Q: What does vdW-DF3-opt2 give for orthorhombic perovskite lanthanum gallate?
A: The a is 5.525 Å, the b is 7.812 Å and the c lattice constant is 5.532 Å.
When LaGaO3 (Pnma) is measured, a = 3.875 Å (perovskite, on the paper's own axes).

Task: estimate the revTPSS result for rock-salt sodium iodide.
Answer: a 6.498 Å
In experiments on NaI (Fm-3m), a = 6.46 Å (rock-salt (B1), 298 K).

Task: estimate the r2SCANh result for chalcopyrite AGSe.
Answer: a 6.012 Å and c lattice constant 10.978 Å
As measured, it has a = 5.985, c = 10.9 Å (chalcopyrite, 298 K).

Q: What does HSEsol give for rutile stannic oxide (remark: the highest of several in any direction)?
A: The ω_LO(Γ) is 770 cm^-1.

Q: What does r2SCAN+D3 give for Eu2ZnGe2OS6 (P-421m, No. 113)?
A: The ΔE_f is -1.4 eV/atom.

Task: estimate the RPBE result for chalcopyrite manganese germanium diarsenide.
Answer: m_spin(Mn) 3.88 μ_B

Q: What does hybrid DFT (HSE06) give for Pr2Te4O11 (C2/c, No. 15) (r2SCAN-optimized structure) (remark: 4f levels left out)?
A: The calculated band gap is 4.7 eV.

Task: estimate the DFT-LDA result for the Rh-Sn compound RhSn2 (I4/mcm, No. 140).
Answer: ΔE_f -0.4 eV/atom

Q: What does LAK give for CaIrO3 (Cmcm)?
A: The B_0 is 169 GPa.
Experimentally, it has a bulk modulus of 180.2 GPa (powder, in situ x-ray diffraction under pressure).

Task: estimate the DFT (r2SCAN) result for Tl2TeBr6 (P4/mnc).
Answer: ΔE_f -0.7 eV/atom

Task: estimate the vdW-DF3-opt2 result for scheelite-type BaWO4 (I41/a).
Answer: calculated direct gap E_g^dir 4.68 eV

Task: estimate the DFT (PBE) result for sodium lutetium sulfide (R-3m, No. 166).
Answer: a 3.909 Å and c lattice constant 20.066 Å
In the lab, it shows a = 3.887, c = 19.706 Å (293 K, diffraction).

Q: What does MACE-MPA-0 (a learned potential that was trained on PBE), at its own relaxed structure and not DFT's give for rock-salt lanthanum nitride?
A: The mean atomic volume is 19 Å³/atom.
In experiments on it, the volume is 18.50 Å³/atom (diffraction).

Q: What does r2SCAN+rVV10 give for Ag (Fm-3m)?
A: The a is 4.077 Å.
As measured, Ag (Fm-3m) has a = 4.08 Å.

Task: estimate the r2SCAN+rVV10 result for scheelite yttrium lithium fluoride (remark: the highest of several in any direction).
Answer: ω_LO(Γ) 599 cm^-1

Q: What does revPBE+D3 give for C15 yttrium dialuminide?
A: The C33 is 196 GPa, the C44 is 66.6 GPa and the C66 is 66.6 GPa.

Q: What does DFT (PBEsol) give for CdCl2-type cobalt(II) chloride (R-3m, No. 166)?
A: The mean atomic volume is 20 Å³/atom.
Experimentally, it has a volume of 21.09 Å³/atom (diffraction).

Q: What does optB88-vdW give for Na3MoO4Cl (P4/nmm, No. 129)?
A: The ΔE_f is -2.2 eV/atom.

Task: estimate the r2SCAN+D3 result for argyrodite-type Ag7AsS6.
Answer: ΔE_f -0.1 eV/atom
In experiments on Ag7AsS6 (P213), the formation enthalpy is -201 kJ/mol, or -0.149 eV per atom (by electromotive force measurements).

Q: What does r2SCAN+D3 give for 1T-hafnium ditelluride?
A: The a is 3.977 Å and the c lattice constant is 6.758 Å.
In the lab, it shows a = 3.951, c = 6.659 Å (CdI2 type).

Task: estimate the r2SCANh result for Ba5Nb4O15 (P-3m1).
Answer: high-frequency dielectric constant 4.42

Q: What does optB86b-vdW give for CsInTe2 (C2/c)?
A: The a is 12.375 Å, the b is 12.376 Å, the c lattice constant is 18.221 Å and the lattice parameter β is 99.69 degrees.

Q: What does r2SCAN+rVV10 with independent particles and r2SCAN+rVV10's gap give for thallium(I) chloride (Pm-3m, No. 221) (based on the r²SCAN-rVV10 crystal structure)?
A: The high-frequency dielectric constant is 5.48.
Experiment gives it an electronic permittivity of 5 (square of refractive index, labelled sodium D line).

Q: What does DFT (r2SCAN) give for Cs2In2(Te4O10)(TeO3)2 (P-1)?
A: The a is 5.825 Å, the b is 7.850 Å, the c lattice constant is 11.344 Å, the unit cell angle ∠(b, c) is 79.25 degrees, the lattice parameter β is 89.46 degrees and the interaxial angle gamma is 70.06 degrees.